DFT results

1. NiBe intermetallic [Pm-3m]: PET-OMat-S (machine-learned potential) atomic volume 8.8 A^3/atom
2. strontium bismuth niobium oxide (Sr2BiNbO6) [Pmm2], cell parameters taken from Ba2BiNbO6: HSE06@PBE calculated band gap E_g 2.83 eV
3. PdIrCo4Pt2 [P2/m]: PBEsol atomic volume 12.9 A^3/atom
4. TlBr, sheet, +1.6% biaxial strain in its plane: LDA (remark: without LO-TO splitting) maximum zone-center phonon frequency (no LO-TO splitting) 122 1/cm
5. zirconium chromium nitride (Zr5CrN6) [Pmmm], cell parameters taken from Zr5TiN6: r2SCAN electronic DOS in a window of about ±0.4 eV centered on the Fermi energy 0.302 states/eV per atom, spin polarisation of the electronic states near the Fermi level 9.69 %, largest local magnetic moment (spin contribution) 2.968 μ_B
6. Ca2PbSn5 [Pmmm]: PBE calculated band gap E_g 0.00 eV
7. InSbSeTe2, 2D slab, cell parameters taken from BiSbSeTe2: PET-OMat-S (machine-learned potential) wavenumber of the lowest-lying optical phonon at the Brillouin zone centre (negative if imaginary) 15.48 1/cm
8. Na2H2OSe [Pm], pressurized to 4 GPa: HSEsol calculated band gap E_g 3.44 eV
9. Mn2SiO4 [Fd-3m]: PBEsol (remark: not the ground state) largest local magnetic moment (spin contribution) 4.264 μ_B [experiment: Mn2SiO4 (orthorhombic, Pnma): ordered moment 5 μB (for Mn, 4.2 K)]
10. lanthanum bismuth aluminum oxide (La2BiAlO6) [P-6m2]: PBE formation energy from the elements -2.70 eV atom⁻¹
11. In6As3SbP2 [P31m]: GFN1-xTB (tight binding) atomic volume 28.3 A^3/atom
12. calcium lanthanum gold silicide (CaLaAuSi3) [Amm2], -2.25% isotropic strain within the (001) plane: r2SCAN unit cell dimension a 4.151 Å, lattice constant b 8.570 Å, c-axis length 14.40 Å, mass per unit volume 5.968 g/cm3, avg. NN distance r_NN 2.635 Å, minimum distance from La to its nearest neighbors 3.143 Å
13. rock-salt NiO, pressurized to 10 GPa: MACE-MPA-0 (machine-learned potential) atomic volume 9.1 A^3/atom [experiment: NiO (Fm-3m) at ambient pressure: volume 9.11 Å³/atom (diffraction)]
14. barium calcium tungsten oxide (BaCaW2O8) [I-4], -0.5% isotropic strain within the (001) plane: PET-OMAD-S (machine-learned potential) atomic volume 14.6 A^3/atom
15. Co5Ni intermetallic [P2/m]: WC magnetic moment per atom 1.46 Bohr magnetons per atom
16. magnesium oxide (MgO) [Fm-3m]: TPSS directionally averaged hole effective mass (harmonic mean) 0.874 m0